Calculated properties

Within HSE06 hybrid DFT, monoclinic GdAg2Zn in C2/c, no. 15 is found to have a net spin moment of 1.83 Bohr magnetons per atom. trigonal SrCa2CuSi2O8 in P-3m1, no. 164 was studied in BLYP (remark: doubtful: the run may have ended in a false, metastable or unconverged electronic or spin state), where its net spin moment equals 0.00 Bohr magnetons per atom. rhombohedral ScVB2O6 in R-3, no. 148 was studied in r2SCAN meta-GGA, where its net spin moment equals 0.20 Bohr magnetons per atom. NiFe in P42/mmc (started as P42/mmc) was studied in HSE06 hybrid DFT, where its net spin moment equals 1.85 Bohr magnetons per atom. In the lab, NiFe (alloy, Fm-3m) shows a saturation moment per atom of 1.64 μB (magnetic induction). Within DFT-LDA, tetragonal Mn3Pd4In in I4/mmm, no. 139 (remark: not the ground state) is found to have a net spin moment of 1.56 Bohr magnetons per atom. Within BEEF-vdW, Pt5Ni in Cmmm is found to have a net spin moment of 0.30 Bohr magnetons per atom. Within WC, cubic CuTi in Pm-3m, no. 221 (on the lattice of CuHf) is found to have a net spin moment of 0.45 Bohr magnetons per atom. Within DFT (PBEsol), Ca3FeN3 in Cmcm is found to have a net spin moment of 0.32 Bohr magnetons per atom.